When NaC<sub>4</sub> (space group P-1, triclinic) is calculated with r²SCAN+rVV10, the volume per atom is 14.8 Å³/atom.
When YMo(BO3)2 (space group R-3) is calculated with r²SCAN, the volume per atom is 10.9 Å³/atom.
When KNb<sub>3</sub>O<sub>6</sub>(SeO<sub>3</sub>)<sub>2</sub> (space group R32, rhombohedral) is calculated with r²SCANh, the volume per atom is 15.2 Å³/atom.
We ran r²SCAN on ScVB<sub>3</sub> (space group Cmcm, orthorhombic) and found that its volume per atom is 10.4 Å³/atom.
When Sr5Ti2N6 (space group C2/c) is calculated with HSE06, the volume per atom is 18.4 Å³/atom.
We ran rev-vdW-DF2 on Pd<sub>3</sub>TeSe<sub>3</sub> (space group R3m, rhombohedral) and found that its volume per atom is 20.5 Å³/atom.
When HfNb<sub>5</sub>AlSn (space group Pmm2, orthorhombic) is calculated with r²SCAN, the volume per atom is 18.5 Å³/atom.
When ScNb<sub>3</sub>Tc<sub>2</sub>Ru<sub>2</sub>H (space group P4/mmm, tetragonal) is calculated with r²SCAN, the volume per atom is 14.6 Å³/atom.
When AgTaO3 (R3c) is measured, the volume is 12.10 Å³/atom (diffraction). We ran r²SCANh on AgTaO3 (space group R-3c) and found that its volume per atom is 12.1 Å³/atom.
When Na<sub>2</sub>GeS<sub>3</sub> (space group Cmc2<sub>1</sub>, orthorhombic) is calculated with r²SCAN, the volume per atom is 24.9 Å³/atom.
We ran r²SCAN on Hf4Nb2O13 (space group Ima2) (no spin) and found that its volume per atom is 10.6 Å³/atom.
When Sc3Ni3Si (space group Cmcm) is calculated with r²SCAN, the volume per atom is 15.8 Å³/atom.